Computed values

SiSn (Fm-3m) by optB88-vdW → formation energy 0.45 eV per atom
GaAlB2N4 (Amm2) by vdW-DF-cx → formation energy -1.10 eV per atom
In4P3Sb (Amm2), under uniaxial strain of +1.2% in the [010] direction by DFT-PBE → volume 29.0 Å³ per atom
Ca3GeS (Imma), under uniaxial strain of -4.5% in the [010] direction by r²SCAN+rVV10 → energy relative to the unstrained cell 9.966 meV/atom, uniaxial stress, positive in tension -2.670 GPa
cadmium zinc telluride CdZnTe2 (P3m1) by DFT-r2SCAN → theoretical smallest direct gap 1.122 eV
In3GaTe2Se2, free-standing 2D crystal, uniaxially strained in-plane by -2%, normal to a shortest lattice vector by PBE+D3 (remark: doubtful) → ionization potential 5.60 eV
cesium silver tantalum sulfide Cs2AgTaS4 (Fddd), under uniaxial strain of +1.5% in the [100] direction by AM05 → volume 33.1 Å³ per atom [experiment: unstrained Cs2AgTaS4 (Fddd): volume = 32.40 Å³/atom (diffraction)]
Pt4GeSi3 (Pm) by DFT-PBE → shortest distance from Pt to its first shell of neighbours 2.418 Å, longest distance from Pt to its first shell of neighbours 3.034 Å
SnSi2Ge3 (Imm2), -1% uniaxial strain along [010] by DFT-PBEsol → longest distance from Sn to its first shell of neighbours 2.632 Å, mean transverse strain 0.211 %
magnesium tin fluoride MgSnF4 (Pmn21) by rev-vdW-DF2 → volume 12.8 Å³ per atom
GeSb2S4 (R-3m), biaxially strained by -1% in the (0001) plane by r²SCAN+rVV10 → density of states within about 0.2 eV of the Fermi level 0.332 states/eV per atom, energy relative to the unstrained cell 2.098 meV/atom, mean in-plane stress, positive in tension -1.581 GPa
In2SnSiO7 (Cm) by SevenNet-l3i5 (machine-learned potential) → formation energy -1.86 eV per atom
PtCu (P3m1), +1.5% biaxial strain in the (0001) plane by DFT-r2SCAN → volume 13.9 Å³ per atom
CuPb4Se4S4 (R3m), biaxially strained by +1.2% in the (0001) plane by DFT-PBE → volume 28.0 Å³ per atom
nickel molybdenum silicide Ni6MoSi6 (P6/mmm) by DFT-PBE → lattice constant a 4.877 Å, lattice constant c 7.523 Å, density 6.607 g/cm³, mean distance to the nearest neighbour 2.376 Å, shortest distance from Ni to its first shell of neighbours 2.347 Å, longest distance from Ni to its first shell of neighbours 2.527 Å
Bi2O2Se (I4/mmm), under uniaxial strain of -3% in the [001] direction by DFT-PBEsol (remark: without LO-TO splitting) → highest zone-center phonon frequency 431 cm⁻¹
Sr3SbCl3 (Pm-3m) by PBE+D3 → hole mass (harmonic mean over directions) 0.330 m_e
tantalum oxide Ta6O (C2/m), biaxially strained by -3% in the (001) plane by DFT-PBEsol → theoretical band gap 0.00 eV
B2 MgAg (Pm-3m) by DFT (LDA) → volume 16.9 Å³ per atom [experiment: volume = 18.00 Å³/atom (diffraction)]
intermetallic Fe3Ga (Fm-3m), constrained to the Fe3Si lattice by DFT-PBE → density of states within about 0.2 eV of the Fermi level 0.875 states/eV per atom, mean Fermi velocity 2.292 10⁵ m/s, spin polarisation near the Fermi level -11.38 %, largest spin moment on one atom 2.277 μB [experiment: unstrained Fe3Ga (Fm-3m): ordered moment = 1.5 μB (for Fe, 298 K, site A)]
bcc Sb by DFT-PBE → volume 27.1 Å³ per atom [experiment: Sb (R-3m): volume = 29.96 Å³/atom (4 K, diffraction)]
Tl2InBr3 (Cmmm) by DFT-PBEsol → volume 29.7 Å³ per atom
barium zirconium titanium telluride Ba2ZrTiTe6 (P-3m1) by DFT-PBEsol → density 6.202 g/cm³, mean distance to the nearest neighbour 2.975 Å, lattice constant a 7.568 Å, lattice constant c 6.366 Å, mean distance from the Te site to its 2 nearest neighbours 2.816 Å
Ge3Si3N8 (R3) by MACE-MPA-0 (machine-learned potential) → elastic constant C44 105.2 GPa, Poisson's ratio (Hill average) 0.268, Vickers hardness (empirical estimate) 17.85 GPa, longitudinal speed of sound in a polycrystal 9.018 km/s, transverse speed of sound in a polycrystal 5.080 km/s, elastic Debye temperature 763.0 K
RuO2 (P42/mnm), +0.5% uniaxial strain along [001] by DFT-PBEsol → mean transverse strain -0.185 %
Hf3ZrO8 (P-1) by r²SCAN+rVV10 → mean electron effective mass 1.08 electron masses
B2 RbCl, biaxially strained by -2.4% in the (110) plane by MACE-MPA-0 (machine-learned potential) → volume 30.7 Å³ per atom [experiment: unstrained RbCl (Fm-3m): volume = 35.63 Å³/atom (diffraction)]
YAg4In (F-43m), -1.5% biaxial strain in the (001) plane, other dimensions held by vdW-DF (remark: doubtful) → density of states within about 0.2 eV of the Fermi level 0.072 states/eV per atom
Sn3SeTe2 (P-3m1) by DFT-r2SCAN → volume 30.4 Å³ per atom
BaSrFeBiO6 (F-43m), +2.4% biaxial strain in the (001) plane by DFT (LDA) (remark: not the ground state) → net magnetic moment 0.30 μB per atom
1T-SnSe2 (P-3m1), biaxially strained by -1.5% in the (0001) plane, cell otherwise fixed by PBE+D3(BJ) → energy relative to the unstrained cell 4.963 meV/atom, mean in-plane stress, positive in tension -2.118 GPa
calcium lanthanum titanium oxide CaLa2TiO6 (P21/c), +1.5% strain along the [010] axis, no transverse cell relaxation by DFT (LDA) (remark: doubtful) → hole mass (harmonic mean over directions) 3.025 m_e